Computed values

With MACE-MPA-0 (machine-learned potential), we obtain for CaTlO6I in P312 a minimum optical phonon frequency ω_min at the Γ point (imaginary modes negative) of 46.05 1/cm.
With r2SCAN+rVV10, we obtain for CdPb₃SSe₃ in Imm2 a first-shell S bond distance (max.) of 2.920 angstrom.
With HSE06, we obtain for A15 SnNb₃ in Pm3̄n (under biaxial strain of -2% in the (110) plane) an E_strained − E_unstrained of -0.638 meV per atom and a direction-averaged in-plane stress σ_ip (positive for tension) of -4.095 GPa.
Calculations on La4Zn2In in R-3m with AM05 yield a theoretical electronic band gap of 0.00 eV.
With MACE-MPA-0+D3(BJ) (machine-learned potential), we obtain for Cd₂LuYP₂O₂ in P2/m a bulk modulus B_0 of 115 GPa.
With r2SCAN, we obtain for CoHfGe in Pnma (under biaxial strain of +3% in the (010) plane) a V/N of 15.4 Å³ per atom.
Calculations on Al₂ScInN₄ in I4̄m2 (in the unit cell of YScAl₂N₄) with v2-sregTM yield a harmonic average of the effective mass of holes over crystal directions of 0.395 m_e.
With CHGNet 0.3.0 (machine-learned potential), we obtain for Gd2S3-type Y₂O₃ in Pnma a V/N of 13.1 Å³ per atom. In experiments on Y2O3 (Ia-3), the volume is 14.87 Å³/atom (diffraction).
Calculations on zinc-blende HgS (under biaxial strain of +0.75% in the (001) plane) with HSE06 yield a theoretical E_g (direct) of 0.369 eV. As measured, HgS (F-43m) has an optical gap of 0.54 eV (film, absorption edge from transmission and reflection).
Calculations on chalcopyrite GaCuS₂ with r2SCAN yield a heat of formation of -0.73 eV atom⁻¹.
With SevenNet-l3i5 (machine-learned potential), we obtain for CrWV₆ in P4/mmm a heat of formation of -0.05 eV atom⁻¹.
With HSE06, we obtain for Bi₃La₄Te in P2/c (under biaxial strain of +1% in the (100) plane, other dimensions fixed) a DOS near E_F (about ±0.4 eV) of 0.280 states/eV per atom, an E_strained − E_unstrained of 2.636 meV per atom and a direction-averaged in-plane stress σ_ip (positive for tension) of 1.153 GPa.